Calculated properties

crystal & space group & system & experiment & theory & remark & result \\
\hline
Ti₃Co₃GeSi₂ & P-6, hexagonal & - & - & WC & doubtful: it includes the strain energy of another functional's geometry & heat of formation -0.79 eV atom⁻¹ \\
Ta₂O₅ & Cmmm, orthorhombic & +2% isotropic strain within the (100) plane & unstrained Ta2O5 (Pmmm): volume = 12.73 Å³/atom (diffraction) & PBE & - & volume per atom 14.5 Å^3/atom \\
SiGe₅N₈ & Pm, monoclinic & (001) in-plane biaxial strain of +3%, no out-of-plane cell relaxation & - & PBEsol & - & CBM effective mass 0.25 m0 \\
MgCd₂SnO₄ & P3m1, trigonal & - & - & r2SCAN & - & calculated energy band gap 0.00 eV \\
Au3NiSn4 & P-3m1 & - & - & MACE-MPA-0 (machine-learned potential) & - & bulk modulus B0 79 GPa \\
Hf₂GeSiO₈ & C2/m, monoclinic & - & - & SevenNet-0 (machine-learned potential) & without LO-TO splitting & top zone-centre optical mode 804 cm-1 \\
InGa₃Sb₄ & R3m, rhombohedral & pressurized to 2 GPa & - & PET-OMat-S (machine-learned potential) & without LO-TO splitting & top zone-centre optical mode 218 cm-1 \\
m-ZrO₂ & - & - & - & r2SCAN & - & energy difference ΔE with respect to the fluorite structure -55.54 meV atom⁻¹ \\
Li₂PbPBi & P4mm, tetragonal & - & - & PET-MAD-S 1.6 (machine-learned potential) & without LO-TO splitting & top zone-centre optical mode 427 cm-1 \\
In2Ge2O5 & P-3m1 & - & - & rev-vdW-DF2 & - & CBM effective mass 0.18 m0 \\
BaS₂ & C2/c, monoclinic & (001) in-plane biaxial strain of +3%, no out-of-plane cell relaxation & - & PBEsol & - & εs 10.8 \\
VMn2Sn & Fm-3m & - & - & PBEsol & doubtful & heat of formation -0.07 eV atom⁻¹ \\